formula & space group & system & observed & theory & remark & result \\
\hline
Li2TaSbO6 & R3 & - & - & DFT-LDA & - & direction-averaged hole mass m_h (harmonic mean) 1.868 m₀; modulus of rigidity (Hill average) 107.8 GPa; Young's modulus E in the Hill approximation 261.1 GPa; second-order elastic constant C11 271.1 GPa; second-order elastic constant C12 53.96 GPa \\
BaTiO3 & Amm2 & - & BaTiO3 (P4mm): band gap = 3.2 eV (undoped) & r²SCAN & - & computed energy band gap 2.9 eV \\
wurtzite GaAs & P63mc & - & GaAs (cubic, F-43m): band gap = 1.42 eV (direct) & HSE & - & computed energy band gap 1.0 eV \\
Al4NiRu & R-3m & - & - & MACE-MPA-0 (machine-learned potential) & - & lowest Γ-point phonon frequency excluding acoustic modes (imaginary reported as negative) 86.00 cm^-1 \\
fluorite-type Al2Cu & Fm-3m & -1% biaxial strain in the (001) plane & - & EAM (force field) & without LO-TO splitting & ω_max(Γ) 336 cm^-1 \\
Ga6Al2P7As & P3m1 & +1.5% biaxial strain in the (0001) plane & - & GGA-PBEsol & - & mean atomic volume 21 Å³ per atom \\
SnGe2SiO8 & C2/m & - & - & r²SCAN & - & formation energy -2.1 eV per atom \\
SnCdO2 & P4/nmm & - & - & rVV10 & - & direction-averaged hole mass m_h (harmonic mean) 0.871 m₀ \\
Ir2Ni2SiGe3 & Pm & at 16 GPa & - & GGA-PBE & - & mean atomic volume 13 Å³ per atom \\
2H-WSe2 & - & - & highest zone-centre phonon = 310 cm⁻¹ (resonant Raman scattering) & r2SCAN+rVV10 & without LO-TO splitting & ω_max(Γ) 310 cm^-1 \\
Sn2SSe3 & P-3m1 & P-3m1 order with 12% unlike pairs & - & PBE+D3 & doubtful: it includes the strain energy of another functional's geometry & total-energy difference E − E(ordered P3m1) 1.039 meV per atom \\
ordered Hf0.2Zr0.8N & C2/m & - & - & MACE-MPA-0 (machine-learned potential) & - & lowest Γ-point phonon frequency excluding acoustic modes (imaginary reported as negative) 99.86 cm^-1 \\
ordered Hf0.5Ti0.5O2 & C2/m & (010) in-plane biaxial strain of +2% & - & PET-OMat-S (machine-learned potential) & - & mean atomic volume 13 Å³ per atom \\
Ga2FeTe4 & P-42m & - & - & GGA-PBEsol & not the ground state & mean atomic volume 29 Å³ per atom \\
InTeI & - & sheet, +0.75% uniaxial strain along a shortest lattice vector & - & GGA-PBE & - & a-axis lattice constant 7.905 angstrom; unit-cell parameter b 8.538 angstrom; avg. NN distance r_NN 2.784 angstrom; separation of the outermost nuclei along the surface normal 5.052 angstrom; shortest Te nearest-neighbour distance 2.846 angstrom; distance from tellurium to the furthest atom in its first coordination sphere 2.894 angstrom \\
α-Cs3Sb2Cl9 & P321 & -2.25% biaxial strain in the (11-20) plane, other dimensions held & unstrained Cs3Sb2Cl9 (orthorhombic beta phase, Pnma): optical gap = 2.98 eV (UV-vis diffuse reflectance) & PBE0@PBE & - & computed direct band gap 3.732 eV \\
PtHfSiP & P4/nmm & - & - & GGA-PBEsol & - & computed energy band gap 0.0 eV \\
SnGeHfSiO8 & Imm2 & - & - & HSE & - & computed direct band gap 3.799 eV \\
InI & - & nanosheet, uniaxial strain ε_yy = -0.5%, y in-plane and ⊥ shortest lattice vector & - & DFT-LDA & - & strain energy 0.034 meV per atom; uniaxial membrane stress (negative in compression) -0.033 N/m \\
AlLiGe & F-43m & - & - & r²SCAN & - & modulus of rigidity (Hill average) 57.20 GPa; Young's modulus E in the Hill approximation 131.1 GPa; second-order elastic constant C11 130.5 GPa; second-order elastic constant C12 27.34 GPa; second-order elastic constant C44 61.28 GPa \\
BiAuS2 & P-6m2 & - & - & GGA-PBEsol & - & D_calc 7.088 g cm⁻³; avg. NN distance r_NN 2.411 angstrom; a-axis lattice constant 4.074 angstrom; c 7.661 angstrom \\
MgGeN2 & R3m & - & - & GGA-PBEsol & - & modulus of rigidity (Hill average) 69.88 GPa; Young's modulus E in the Hill approximation 179.7 GPa; second-order elastic constant C11 261.3 GPa; second-order elastic constant C12 94.33 GPa; second-order elastic constant C13 60.00 GPa \\
CrMoO6 & - & sheet & - & SCAN & doubtful & conduction band minimum below the vacuum level 7.2 eV \\
Nb4TaCN4 & Amm2 & - & - & PET-OMAD-S (machine-learned potential) & - & modulus of rigidity (Hill average) 182.2 GPa; Young's modulus E in the Hill approximation 453.2 GPa; VRH Poisson's ratio 0.243; longitudinal wave velocity of the polycrystalline aggregate 7.496 km/s; transverse elastic wave velocity in the polycrystal 4.365 km/s; θ_D from the mean sound velocity 652.7 K \\